Calculated properties

Within r²SCAN, Mg2CuGe in #216 is found to have a D(E) averaged from about 0.2 eV below to about 0.2 eV above E_F of 0.404 states/eV per atom and a ⟨v_F⟩ of 9.437 10⁵ m/s.
Within MS2, Zn2SSe in #115 (biaxially strained by -2.4% in the (001) plane) is found to have a theoretical minimum vertical band gap of 2.007 eV.
Au3CuSn2 in #71 was studied in PBEsol (remark: doubtful: it relaxed to a cell whose proportions differ from the given one's by over 8%), where its formation energy from the elements equals -0.1 eV atom⁻¹.
PtNi3 in #47 ([010] axis strained uniaxially by +0.8%) was studied in PET-OMat-S (machine-learned potential), where its strain energy equals 0.319 meV atom⁻¹ and its stress along the uniaxial loading direction (positive for tension) equals 1.067 GPa.
Within PET-OMat-S (machine-learned potential), TaNb in #123 is found to have a V/N of 18 Å³/atom.
Cd2Zn2S3Se in #156 ([1-100] axis strained uniaxially by +3.6%) was studied in PBE+D3, where its m_h* (harmonic average over directions) equals 0.369 m0.
As measured, unstrained SiC (24-layer polytype, R3m) has a volume of 10.37 Å³/atom (diffraction). Within PET-MAD-S 1.6 (machine-learned potential), 24R-SiC (biaxially strained by +0.8% in the (10-10) plane) is found to have a V/N of 10 Å³/atom.
Within MACE-MPA-0+D3(BJ) (machine-learned potential), GeSi3O8 in #5 (+2% (001) biaxial strain, out-of-plane dimension fixed) is found to have a strain energy of 2.098 meV atom⁻¹ and a mean biaxial stress (tension positive) of 1.115 GPa.
ScN in #194 was studied in LDA, where its lowest zone-center optical phonon frequency (negative if imaginary) equals 246.6 cm⁻¹.
AlSc4N5 in #87 ([001] axis strained uniaxially by +1.5%) was studied in PBEsol, where its strain energy equals 2.422 meV atom⁻¹ and its stress along the uniaxial loading direction (positive for tension) equals 4.905 GPa.
Within RPBE, W2MoSi6 in #21 is found to have a theoretical VBM–CBM gap of 0.0 eV.
Within PBEsol, WTaAg2 in #44 (under 3 GPa) is found to have a V/N of 17 Å³/atom.
Within PBE, Li2TaNbO6 in P4/m (at 1.5 GPa) is found to have a V/N of 11 Å³/atom.
FeCo2Ni in #123 (lattice fixed to that of FePt2Ni) was studied in LDA, where its magnetization M equals 1.7 μB per atom.
LiRh2Sn in Fm-3m was studied in WC, where its theoretical VBM–CBM gap equals 0.0 eV.
Ga4Al2P5As in Cm (-2% biaxial strain in the (001) plane) was studied in GFN1-xTB (tight binding), where its V/N equals 22 Å³/atom.
Within SevenNet-l3i5 (machine-learned potential), rock-salt ErSb in Fm-3m (+2% biaxial strain in the (111) plane, other dimensions held) is found to have a strain energy of 9.535 meV atom⁻¹ and a mean biaxial stress (tension positive) of 2.520 GPa.
Sc3InN4 in #12 was studied in PBE0, where its theoretical VBM–CBM gap equals 2.6 eV.
NbWV2O8 in #10 was studied in PBE, where its formation energy from the elements equals -2.3 eV atom⁻¹.
Within PET-OMat-S (machine-learned potential), Cs2Ge2Br3I3 in Cm (remark: without LO-TO splitting) is found to have a top zone-centre optical mode of 185 cm⁻¹.
NaMgAs in #129 (biaxially strained by -2.25% in the (001) plane) was studied in r2SCAN+rVV10, where its strain energy equals 4.281 meV atom⁻¹ and its mean biaxial stress (tension positive) equals -1.872 GPa.
RuO4 in C2/c (+1.5% biaxial strain in the (100) plane, other dimensions held) was studied in PET-MAD-S 1.6+D3(BJ) (machine-learned potential), where its strain energy equals 0.611 meV atom⁻¹ and its mean biaxial stress (tension positive) equals 0.415 GPa.
Within rSCAN, hexagonal Na3Sb is found to have a m_h* (harmonic average over directions) of 0.324 m0.
Within LAK, LiAlH4 in #88 ([001] axis strained uniaxially by -1%) is found to have a m_h* (harmonic average over directions) of 4.138 m0, a strain energy of 0.123 meV atom⁻¹ and a stress along the uniaxial loading direction (positive for tension) of -0.230 GPa.
Measurements on WMoS4 (alloy, P63/mmc) find a smallest direct gap of 1.85 eV (photoluminescence). Within MS2, WMoS4 in #187 is found to have a theoretical minimum vertical band gap of 1.540 eV.
Ga2AlP3 in #8 (Cm ordering, 44% unlike pairs) was studied in PET-OMAD-S (machine-learned potential), where its formation energy from the elements equals -0.5 eV atom⁻¹.
Pt3Hg in Pm-3m was studied in r²SCAN (remark: without LO-TO splitting), where its top zone-centre optical mode equals 169 cm⁻¹.
NbSiC2 in #164 was studied in PBE (remark: doubtful: it includes the strain energy of another functional's geometry), where its formation energy from the elements equals 0.1 eV atom⁻¹.
Within vdW-DF-C09, WMo3S8 in #44 (biaxially strained by +0.5% in the (010) plane) is found to have a m_h* (harmonic average over directions) of 0.666 m0.
SnGeS2 in #123 was studied in PET-MAD-S 1.6 (machine-learned potential), where its bulk modulus B equals 56 GPa.
As measured, unstrained PbSe (Fm-3m) has a volume of 28.71 Å³/atom (diffraction). rock-salt PbSe in #225 (biaxially strained by -1% in the (001) plane) was studied in PET-MAD-S 1.6 (machine-learned potential), where its V/N equals 29 Å³/atom.
Within revPBE+D3(BJ), InGaN2 in Cm is found to have a m_h* (harmonic average over directions) of 0.204 m0.